Q: What does GGA-PBEsol give for PdAu2InSb in P3m1?
A: The theoretical density is 11.93 g/cm3, the mean NN distance is 2.743 Å, the lattice constant a is 4.329 Å, the c-axis length is 6.320 Å and the average Au-site bond length (11 nearest neighbors) is 3.059 Å.

Q: What does GGA-PBEsol give for AuPdSn in F-43m?
A: The density of states within about 0.2 eV of the Fermi energy is 0.475 states/eV per atom and the mean Fermi speed is 9.294 10⁵ m/s.

Task: estimate the r2SCAN+D3(BJ) result for orthorhombic SiS2 in Ibam (-1.5% uniaxial strain along [100]) (remark: without LO-TO splitting).
Answer: highest optical phonon frequency at Γ 626 cm-1
Experimentally, unstrained SiS2 (bulk chain structure of edge-sharing tetrahedra, Ibam) has a highest zone-centre phonon of 630 cm⁻¹ (Raman).

Q: What does r²SCAN give for CaCd2Ga2N4 in Cm (on the lattice of CaMg2Ga2N4) (remark: doubtful)?
A: The average ε∞ is 6.943 and the direction-averaged n(0) is 2.635.

Q: What does MS-PBEl give for BaSrPb in F-43m, no. 216?
A: The formation enthalpy is -0.55 eV atom⁻¹.

Q: What does r²SCAN give for AlGa3P4 in P3m1?
A: The volume per atom is 20.3 Å³/atom.

Task: estimate the GGA-PBEsol result for WIr3 in Pm-3m (remark: without LO-TO splitting).
Answer: highest optical phonon frequency at Γ 169 cm-1

Task: estimate the r²SCAN result for Li4OBr2 in I4/mmm (+1.5% uniaxial strain along [110]).
Answer: lowest q = 0 optical phonon frequency ν_opt (minus sign if imaginary) 84.96 cm-1

Q: What does AM05 give for A15 V3Sb?
A: The lowest q = 0 optical phonon frequency ν_opt (minus sign if imaginary) is 109.8 cm-1.

Task: estimate the r²SCAN result for Sc3ZrN4 in Cmmm, no. 65.
Answer: formation enthalpy -2.18 eV atom⁻¹

Q: What does r2SCANh give for Sc2InYN4 in C2/m, no. 12?
A: The calculated band gap is 1.98 eV.

Q: What does optPBE-vdW give for FeRh3Al2 in P4/mmm, no. 123 (-1.5% uniaxial deformation along [100])?
A: The density of states within about 0.2 eV of the Fermi energy is 0.532 states/eV per atom, the spin polarization P close to the Fermi level is -65.33 %, the maximum atom-resolved spin moment is 3.118 Bohr magnetons, the elastic strain energy is 1.930 meV atom⁻¹ and the uniaxial stress σ (positive in tension) is -3.030 GPa.